Calculated properties

## Ge2Si3 in Imma, neutral Ge vacancy (next to 2 Ge and 2 Si), 50-atom cell, Ge-rich
SevenNet-0 (machine-learned potential) results
energy of formation: 1.90 eV

## rhombohedral dibismuth triselenide, Y substituting for Bi, substituted fraction x = 1/14
r2SCAN+rVV10 results
unit cell dimension a: 4.143 Å
c: 29.35 Å
average bond length at the dopant site (6 nearest neighbors): 2.882 Å
relative change in volume per atom: 0.169 %

## BaAu2O2 in I41/amd, neutral O vacancy, 30-atom cell, from the pure elements
DFT-r2SCAN results
energy of formation: 2.08 eV

## SnGe5 in P2_1/m, no. 11, (010) surface plane, slab thickness 4.1 Å, H-passivated
DFT-r2SCAN results
computed minimum direct band gap: 2.292 eV

## Sc3Zr in P-6m2, no. 187
r2SCAN+SOC results
electronic density of states near the Fermi level (within about 0.4 eV): 1.522 states/eV per atom

## Cu2CdSiSSe3 in Cm, no. 8, (010) surface plane, t_film = 4.0 Å
DFT-PBEsol results
valence band maximum below the vacuum level: 5.51 eV

## alpha-silver gallate in R-3m, no. 166, Au substituting for Ga, substituted fraction x = 1/7
DFT-r2SCAN results
unit cell dimension a: 3.034 Å
c: 18.68 Å
average bond length at the dopant site (6 nearest neighbors): 2.184 Å
relative change in volume per atom: 3.173 %

## Cs2BaI4 in C2/m
LAK results
remark: doubtful: it includes the strain energy of another functional's geometry
formation energy from the elements: -2.03 eV per atom

## Ni2Mo3O8 in P63mc
DFT-HSE06 results
computed largest gap near E_F: 2.843 eV
computed highest occupied to lowest unoccupied eigenvalue gap: 2.843 eV
largest single-site spin moment (m_max): 1.746 Bohr magnetons
measured: band gap = 1.7 eV (polar hexagonal A2Mo3O8 (kamiokite type), single crystal, optical transmittance), ordered moment = 1.47 μB (hexagonal, polar honeycomb M2Mo3O8 type, single crystal, for Ni, 2 K, single-crystal neutron diffraction)

## HfW3C4 in P-1, Nb substituting for W (site 2 of 2), 1 in 12
SCAN+rVV10 results
remark: doubtful: it includes the strain energy of another functional's geometry
energy of substitution: -2.29 eV

## 9R Li in R-3m, (0001) surface, 5.0 Å film
vdW-DF results
WF: 2.88 eV
measured: Li (bcc, Im-3m): work function = 2.9 eV (polycrystal, field emission)

## Hf5Mn4Ru in P4/mmm, no. 123
MACE-MPA-0 (machine-learned potential) results
formation energy from the elements: -0.31 eV per atom